Crystal; Symmetry; System; Method; Result; observed
K3ZnPH2; Cm; -; r²SCAN; r2SCAN-calculated ε_inf 4.20; -
K2Co(CO3)2; I-42d; -; r2SCAN+rVV10; "highest magnetic moment on any atom 2.40 μB; μ_0M_s 0.00 T; E(lowest non-FM order) − E(FM) -6 meV per magnetic atom"; -
H2NbO6U; Pc; pair: Nb U; PET-OMATPES scaled to r2SCAN+rVV10, in a cluster expansion on structures that the potential relaxed and DFT didn't; "disordering temperature T_dis (DFT-scaled MLIP-CE) 1206 K; temperature at which the structure becomes fully disordered in a machine-learning potential's cluster expansion, rescaled to DFT 1254 K; degree of antisite disorder at T = 1000 K from an ML-potential cluster expansion rescaled to DFT 7.5 %; energy of ordering from an MLFF-trained cluster expansion scaled to density functional theory 14 meV per atom"; -
Ba2LaCuTe4 (barium lanthanum copper telluride); I-42d; -; PBE; formation enthalpy -1.37 eV per atom; -
HfCoH6 (hafnium cobalt hydride); C2/c; -; r²SCAN; formation enthalpy -0.15 eV per atom; -
Na2Ni3Fe2O10 (sodium nickel iron oxide); C2; -; r²SCAN; formation enthalpy -1.34 eV per atom; -
rhombohedral bismuth ferrite; -; -; PBE+U; D_calc 8.02 g/cm3; density 8.31 g/cm³ (polycrystal, pycnometer)
MoGaB (molybdenum gallium boride); Cmmm; -; r²SCAN; cell volume per atom 13.2 Å³ per atom; -
Rb2TlAuS2; C2/c; -; PBEsol; "mean sound velocity (Debye average) 0.88 km/s; max. P-wave velocity VP over all directions 2.62 km/s; speed of the slowest acoustic mode in its slowest direction 0.44 km/s; longitudinal acoustic impedance of the polycrystalline aggregate 10.8 MRayl; minimum lattice thermal conductivity at 300 K (Cahill model) 0.19 W m-1 K-1"; -
chromium arsenate (CrAsO4); P21/c; -; PBE; formation enthalpy -1.48 eV per atom; CrAsO4 (phase not stated): formation enthalpy -1062.1 kJ/mol (298.15 K)
Li6Mn4Sb5 (lithium manganese antimonide); I-4; -; PBE; net magnetic moment μ 0.00 μB per atom; -
Co2Mn3O8 (cobalt manganese oxide); C2/m; -; r2SCAN+U; cell volume per atom 10.5 Å³ per atom; Co2Mn3O8 (Pmn21): volume 10.16 Å³/atom (diffraction)
Cs4Ni3AlO8; P-4; -; r²SCAN; formation enthalpy -1.58 eV per atom; -
NO2; R-3m; -; r2SCAN+D4; net magnetic moment μ 0.00 μB per atom; -
AuP3Si2; Cc; -; r²SCAN; formation enthalpy -0.18 eV per atom; -
Sc4MgH6 (scandium magnesium hydride); I4/mmm; -; r²SCAN; formation enthalpy -0.62 eV per atom; -
Hf9Re3PtSi (hafnium rhenium platinum silicide); P63/mmc; -; r²SCAN; cell volume per atom 19.4 Å³ per atom; -
YCuZn3Te5; P3m1; -; r²SCAN; formation enthalpy -0.76 eV per atom; -
Tl3PbNbO5 (thallium lead niobium oxide); Cm; -; r2SCAN with spin-orbit coupling; "CBM Rashba splitting parameter calculated with r²SCAN 0.13 eV Å; fraction of the CBM spin texture along a single axis (r2SCAN) 95 %; r²SCAN-calculated overall uniaxial share of spin polarisation at the conduction band edge 95 %; ΔE_valley (VBM, r2SCAN) 0.000 meV"; -
ordered NbCoGe0.5Si0.5; R3m; -; r²SCAN; formation enthalpy -0.57 eV per atom; -
rubidium oxide (Rb2O); P-6; -; the Bethe-Salpeter equation (on r2SCAN's bands); "BSE binding energy of the lowest singlet exciton 0.470 eV; energy difference ΔE between the first non-dark singlet state and the lowest singlet state 0.000 meV; energy of the lowest singlet exciton relative to the lowest triplet 39.0 meV"; -
Na2Ba2W3O12 (sodium barium tungsten oxide); P1; -; r²SCAN; "D_calc 5.10 g/cm3; E_compound − E_competing phases 87 meV per atom; cohesive energy 5.97 eV per atom"; -
UNpMoB6 (uranium neptunium molybdenum boride); Pbam; -; r²SCAN; cell volume per atom 10.9 Å³ per atom; -
cobalt dioxide (CoO2); Pnnm; -; r2SCAN+U; "highest magnetic moment on any atom 0.36 μB; μ_0M_s 0.47 T; Fermi-level spin polarization magnitude 100 %"; -